Simulation summary

Calculations on MgTiIrTl in F4̄3m with DFT-LDA (remark: without LO-TO splitting) yield a highest-frequency Γ mode without LO–TO splitting of 299 cm⁻¹.
Calculations on CaSnSeO₆ in P312 with DFT-LDA yield a static k value of 10.3.
With GGA-PBEsol, we obtain for SrAg₅ in F4̄3m (P = 0.5 GPa) a softest optical mode frequency at q = 0 (negative if unstable) of 53.23 cm⁻¹.
In experiments on GaAl2N3 (alloy, P63mc), the band gap is 4.87 eV (film, optical transmittance and reflectance). Calculations on GaAl₂N₃ in Imm2 with GLLB-SC yield a calculated min. direct gap of 5.147 eV.
With PET-OMat-S (machine-learned potential), we obtain for W₁₀CuAg in Immm a B_0 of 250 GPa.
Calculations on RhPdZnGa in P4mm with r²SCAN (remark: doubtful) yield an unscreened plasma frequency along c of 4.729 eV.
Calculations on Cs₄TlBr₅ in I4 with DFT-LDA (remark: doubtful: it includes the strain energy of another functional's geometry) yield an E_f of -1.80 eV per atom.
Calculations on Na₂LiInBr₂Cl₄ in P1 with r²SCAN yield a highest phonon frequency at q = 0 for the cell used in the calculation of 270.2 cm⁻¹ and a mixing enthalpy with respect to R3 Na₂LiInBr₆ and R3 Na₂LiInCl₆ of 0.116 meV atom⁻¹.